DFT results

With hybrid DFT (HSE06), we obtain for Ba₃NiN₂O in P4/mmm a calculated largest energy gap near the Fermi level of 1.418 eV, a calculated energy of the lowest unoccupied state relative to the highest occupied state of 1.418 eV and a largest local magnetic moment (spin contribution) of 1.258 Bohr magnetons. With HISS, we obtain for BaCdP₂O₇ in P-1 a calculated largest energy gap near the Fermi level of 6.715 eV and a calculated energy of the lowest unoccupied state relative to the highest occupied state of 6.715 eV. Calculations on Cu₂CdSnSeTe₃ in Cm with hybrid DFT (HSE06) (remark: doubtful) yield a calculated largest energy gap near the Fermi level of 0.665 eV. With DFT (r2SCAN), we obtain for a neutral Zn_N center in ZnTiN₂ in I-42d (40-atom host supercell) a calculated largest energy gap near the Fermi level of 1.752 eV and a calculated energy of the lowest unoccupied state relative to the highest occupied state of 0.000 eV. Calculations on PbHgZn2Te4 in Pmm2 with hybrid DFT (HSE06) yield a calculated largest energy gap near the Fermi level of 1.181 eV and a calculated energy of the lowest unoccupied state relative to the highest occupied state of 1.181 eV. With hybrid DFT (HSE06), we obtain for Cs₂TlCl₅ in I4mm a calculated largest energy gap near the Fermi level of 3.370 eV and a calculated energy of the lowest unoccupied state relative to the highest occupied state of 3.370 eV. With DFT (r2SCAN), we obtain for In₃Al₃P₅As in Pmm2 a calculated largest energy gap near the Fermi level of 1.601 eV and a calculated energy of the lowest unoccupied state relative to the highest occupied state of 1.601 eV. Calculations on Tl₂PtCl₆ in Fm-3m with DFT (r2SCAN) yield a calculated largest energy gap near the Fermi level of 1.838 eV and a calculated energy of the lowest unoccupied state relative to the highest occupied state of 1.838 eV. With PBE0@PBE, we obtain for Tl₃AsS₃ in R3m (ε_biaxial = +1.6%, strain plane (0001)) a calculated largest energy gap near the Fermi level of 1.979 eV and a calculated energy of the lowest unoccupied state relative to the highest occupied state of 1.979 eV. With HSE12, we obtain for a neutral Si_Sn center (site 1 of 2) in Sn₃Si₁₁ in I-4m2 (28-atom host supercell) a calculated largest energy gap near the Fermi level of 0.979 eV and a calculated energy of the lowest unoccupied state relative to the highest occupied state of 0.979 eV. With hybrid DFT (HSE06), we obtain for a Ba_La center in lanthanum iron garnet (La₃Fe₅O₁₂) (1 of 12 replaced) a calculated largest energy gap near the Fermi level of 2.474 eV, a net magnetic moment of the simulation cell (spin only) of 99 Bohr magnetons and a largest local magnetic moment (spin contribution) of 4.229 Bohr magnetons. Calculations on MgO₂ in Pa-3 with mBJ yield a calculated largest energy gap near the Fermi level of 6.645 eV and a calculated energy of the lowest unoccupied state relative to the highest occupied state of 6.645 eV. In the lab, MgO2 (Pa-3) shows an optical gap of 4.41 eV (nanostructure, UV-Vis absorption). Calculations on a Pb_Nb center in Ba₂LaNbO₆ in C2/m (1 of 4 replaced) with DD-r2SCANH yield a calculated largest energy gap near the Fermi level of 3.715 eV, a calculated energy of the lowest unoccupied state relative to the highest occupied state of 0.000 eV, a net magnetic moment of the simulation cell (spin only) of 1 Bohr magnetons and a largest local magnetic moment (spin contribution) of 0.186 Bohr magnetons. Calculations on a Sr_Na center in Na₂H₆PtO₆ in P-3 (dopant: Sr, 16.7%) with HSE06+D3(BJ) yield a calculated largest energy gap near the Fermi level of 3.377 eV, a calculated energy of the lowest unoccupied state relative to the highest occupied state of 0.000 eV, a net magnetic moment of the simulation cell (spin only) of 1 Bohr magnetons and a largest local magnetic moment (spin contribution) of 0.214 Bohr magnetons. With r2SCAN+rVV10, we obtain for Bi₂InS₄I in C2/m a calculated largest energy gap near the Fermi level of 1.613 eV and a calculated energy of the lowest unoccupied state relative to the highest occupied state of 1.613 eV. With hybrid DFT (HSE06), we obtain for Os substituting for U in Ba2UZnO6 in Fm-3m (1 in 4) (remark: doubtful) a calculated largest energy gap near the Fermi level of 1.411 eV.